Calculated properties

| formula | space group | case | method | remark | result | measured |
|---|---|---|---|---|---|---|
| CsCl$_2$F | P4/mmm | - | r²SCAN+rVV10 | - | density 3.13 g/cm3 | - |
| heterosite FePO$_4$ | - | ion: H, by: interstitial, directions: 3 | r²SCAN+U (on a learned potential's structures, which DFT didn't relax again where its forces were small, with any size correction from that potential's own relaxations) | - | 3D percolation barrier for interstitial H migration 1.006 eV | - |
| Sr$_4$LaO(BO$_3$)$_3$(010) surface | Cm | on: cation | r²SCAN | with the H2O and NH3 split | cation-site adsorption energy of H$_2$O relative to that of NH$_3$ -1.14 eV | - |
| Be$_2$SnSiAs$_4$ | I$\bar{4}$ | hafnium substitutional on tin | the study of a defect (r²SCAN, against HSE06's band edges) | - | ΔE$_f$ of the defect at midgap under optimal growth conditions for its formation 1.46 eV; defect formation energy at mid-gap on the lowest-energy site under the most favorable growth conditions 1.46 eV | - |
| ZrTaN | P4/nmm | - | r²SCAN | - | enthalpy of formation -1.27 eV atom⁻¹ | - |
| HfSn$_{11}$O$_{24}$ | Pmmm | - | r²SCAN | - | calculated band gap 2.03 eV | - |
| pyrite-type AuSb$_2$ | - | - | r²SCAN+rVV10 | - | enthalpy of formation -0.06 eV atom⁻¹ | formation enthalpy = -19.5 kJ/mol (298 K) |
| Y$_4$GaSe$_3$ | Pm$\bar{3}$m | - | r²SCAN | - | V/N 24.4 A^3/atom | - |
| TbCoGa$_5$ | P4/mmm | nonmagnetic calculation | r²SCAN | - | density 7.94 g/cm3; total density of states (TDOS) at E$_F$ 0.257 per eV per atom | - |
| CoOs$_2$B$_2$ | P4/mbm | - | r²SCAN | - | enthalpy of formation -0.03 eV atom⁻¹ | - |
| Y$_6$TeO$_{12}$ | R$\bar{3}$ | - | r²SCAN | - | self-trapped hole (STH) binding energy 0.749 eV; STH level depth 2.03 eV | - |
| Ag$_2$PdP$_2$O$_7$ | C2/c | - | r²SCAN+rVV10 | - | V/N 13.2 A^3/atom | volume = 13.71 Å³/atom (293 K, diffraction) |
| SmCu4P2 | P42/mnm | - | r²SCAN | - | compression modulus 129 GPa | - |
| ZnCo$_3$Fe$_8$O$_{16}$ | P1 | - | r²SCAN | - | total magnetic moment per atom 0.68 μ_B/atom | - |
| CaLu16O24 | R3 | no spin | r²SCAN | - | calculated band gap 1.00 eV | - |
| Zn4Te3S | Pmm2 | - | r²SCAN+rVV10 | - | V/N 25.7 A^3/atom | - |
| Hf$_8$Ti$_{15}$OsO$_{48}$ | P1 | - | r²SCAN | the magnetic order is undecided | largest atom-resolved magnetic moment 0.90 μB; spontaneous magnetization 0.03 T; magnetic energy difference ΔE = E$_{other}$ − E$_{FM}$ (lowest-energy other order) 0.0 meV per magnetic atom | - |
| Ga4SiS4 | Pa-3 | - | r²SCAN | no self-trapped carrier was found | self-trapped hole (STH) binding energy 0.00 eV | - |
| LuAl$_3$C$_3$ | P6$_3$/mmc | - | r²SCAN | - | total magnetic moment per atom 0.00 μ_B/atom | - |
| Ru15PtB24 | P3m1 | - | r²SCAN | - | shear modulus G 169 GPa; E 429 GPa | - |
| Y7HgS5 | Cmcm | - | r²SCAN+rVV10 | - | V/N 22.8 A^3/atom | - |
| BaCu$_3$Si$_2$ | Cmcm | - | revTPSS | - | density 6.40 g/cm3; total density of states (TDOS) at E$_F$ 0.35 per eV per atom | - |
| TcGaSi | P4/nmm | - | r²SCAN | - | enthalpy of formation -0.50 eV atom⁻¹ | - |
| MnSn$_2$I$_6$ | C2/m | - | optB88-vdW | - | density 5.42 g/cm3; decomposition energy ΔE$_d$ (compound minus competing phases) 19 meV atom⁻¹ | - |